DFT results

According to PBEsol, monoclinic Eu2W3O12 (europium(III) tungstate) (C2/c) has a lattice parameter a of 7.694 Å, a unit-cell edge length b of 11.370 Å, a lattice constant c of 11.456 Å and a lattice angle β of 109.57 °.

At the r2SCAN level, full-Heusler GaVCo2 shows a net magnetization of 0.50 Bohr magnetons per atom. In experiments on it, the saturation moment per atom is 0.487 μB (at 4.2 or 5 K).

According to HSE06, cubic nickel oxide has a volume per atom of 9.1 Å³ per atom. Experiment gives it a volume of 9.12 Å³/atom (diffraction).

According to PBE0, Nb2CAs MAX phase has a bulk modulus K of 231 GPa. Measurements on it find a bulk modulus of 224 GPa (295 K, synchrotron X-ray diffraction in a diamond anvil cell to 41 GPa).

According to r²SCANh, triclinic K2Mo2O7 (potassium dimolybdate) (P-1) has a volume per atom of 15.9 Å³ per atom. Experimentally, K2Mo2O7 (P-1) has a volume of 15.79 Å³/atom (diffraction).

According to PBE, tetragonal Ag2Lu (I4/mmm) has a ΔE_f of -0.32 eV atom⁻¹.

At the B3LYP level, cesium silver bismuth bromide double perovskite (lattice parameters and atomic positions from r2SCAN+rVV10) shows a theoretical energy band gap of 2.40 eV. When it is measured, the band gap is 2.19 eV (elpasolite (double perovskite), powder, indirect).

At the r²SCAN+D4 level, monoclinic AlI3 (aluminum iodide) (P21/c) shows a ΔE_f of -0.75 eV atom⁻¹. Experimentally, it has a formation enthalpy of -75 kcal/mol (298 K).

At the BLYP level, orthorhombic GeS2 (Fdd2) (remark: it relaxed far from the starting structure) shows a volume per atom of 32.5 Å³ per atom. In experiments on GeS2 (Fdd2), the volume is 24.82 Å³/atom (diffraction).

At the r2SCAN level, trirutile zinc tantalate shows a volume per atom of 11.5 Å³ per atom. Experimentally, ZnTa2O6 (Pbcn) has a volume of 11.32 Å³/atom (diffraction).

At the HSEsol level, layered lithium cobalt oxide (R-3m) shows a bulk modulus K of 177 GPa. Experiment gives it a bulk modulus of 149 GPa.

At the r2SCAN level, Mn3Sn (P63/mmc) (remark: in its own antiferromagnetic order) shows a net magnetization of 0.00 Bohr magnetons per atom.

According to PBE+D3, monoclinic GdK3F6 (P21/c) has a highest Γ-point phonon frequency including LO-TO splitting of 446 cm⁻¹.

According to r²SCAN+rVV10, Heusler Pd2TiSn (Fm-3m) has a volume per atom of 16.3 Å³ per atom.

At the HSE06 level, ZnCr2O4 (Fd-3m) (on the r2SCAN structure) (remark: on the structure from r²SCAN, of the electrons alone, at long wavelengths) shows a refractive index (RI) of 2.09 and a birefringence of 0.000.

According to revPBE, L12 Pt3Sc has a lattice parameter a of 4.025 Å. When it is measured, a = 3.958 Å (ordered Cu3Au type).

At the HSE06, corrected for spin-orbit coupling level, monoclinic TaCl4 (tantalum tetrachloride) (C2/m) shows a ΔE_f of -1.44 eV atom⁻¹. Experimentally, it has a formation enthalpy of -705 kJ/mol (monoclinic, 298 K).

At the AM05 level, full-Heusler FeCo2Si shows a spin moment per Co atom of 1.28 μB and a spin moment per Fe atom of 2.66 μB. In experiments on FeCo2Si (Fm-3m), the ordered moment is 1.2 μB (L2_1 full Heusler, for Co, 300 K, XMCD at L2) and the ordered moment is 2.6 μB (L2_1 full Heusler, for Fe, 300 K, XMCD at L2).

According to rev-vdW-DF2, cubic MgS (magnesium sulfide) (F-43m) has a ΔE_f of -1.51 eV atom⁻¹. In the lab, MgS (Fm-3m) shows a formation enthalpy of -82 kcal/mol, or -1.78 eV/atom.

At the BEEF-vdW level, B33 ZrNi (Cmcm) shows a lattice parameter a of 3.303 Å, a unit-cell edge length b of 10.016 Å and a lattice constant c of 4.102 Å. When ZrNi (Cmcm) is measured, a = 3.268, b = 9.937, c = 4.101 Å (diffraction, on the paper's own axes).

At the PBEsol level, fergusonite lanthanum niobate shows a volume per atom of 13.6 Å³ per atom. Experiment gives it a volume of 13.85 Å³/atom (diffraction).

According to vdW-DF-cx, magnesium aluminate spinel has a C33 of 262 GPa, a C44 of 142 GPa and a C66 of 142 GPa. Experimentally, it has a C44 of 154.8 GPa (spinel, single crystal, MHz ultrasonics).

According to HSE06 with spin-orbit coupling, orthorhombic CdYCsSe3 (Cmcm) (lattice parameters and atomic positions from r2SCAN+rVV10) has a theoretical minimum direct band gap of 3.02 eV. In experiments on it, the optical gap is 2.54 eV (for light along the 11.1 Å axis, at an unstated temperature, by optical absorption, on a single crystal).

At the HSE06+D3 level, carlinite (thallium(I) sulfide) shows a theoretical energy band gap of 1.23 eV. Experiment gives it a band gap of 1.12 eV (anti-CdI2-type superstructure, optical absorption).

At the r²SCANh level, chalcopyrite AgFeSe2 (I-42d) (on the r2SCAN structure) shows a theoretical minimum direct band gap of 1.70 eV.

According to optB88-vdW, Rh2O3 (R-3c) has a ΔE_f of -0.90 eV atom⁻¹. As measured, Rh2O3 (phase not stated) has a formation enthalpy of -91.5 kcal/mol (298 K).

According to rev-vdW-DF2, cubic YB6 (yttrium hexaboride) (Pm-3m) has a longitudinal sound speed of 8.58 km/s, a speed of sound (shear) of 4.55 km/s and a Debye temperature θ_D of 635 K. Experiment gives it a Debye temperature of 706 K (CaB6-type cubic, single crystal, calorimetric, low-temperature specific heat).

According to LAK, half-Heusler NiDySb has a lattice parameter a of 6.406 Å. Experimentally, NiDySb (F-43m) has a = 6.308 Å (diffraction).

According to optB88-vdW, Li3NiCoMnO6 (C2) has a theoretical energy band gap of 0.80 eV.

According to HSE06+D3, trirutile-type magnesium tantalate has a lattice parameter a of 4.689 Å and a lattice constant c of 9.139 Å. Experiment gives MgTa2O6 (P42/mnm) a = 4.713, c = 9.187 Å (trirutile).

At the r²SCAN0 level, monoclinic Ta2Rb3AsS11 (Cc) (lattice parameters and atomic positions from r2SCAN+rVV10) shows a theoretical energy band gap of 3.65 eV. Experimentally, Ta2Rb3AsS11 (Cc) has an optical gap of 2.21 eV (powder, electronic absorption spectroscopy).

At the r2SCAN level, orthorhombic Pb2V3O18Se5 (Pnma) shows a spin moment per V atom of 0.70 μB.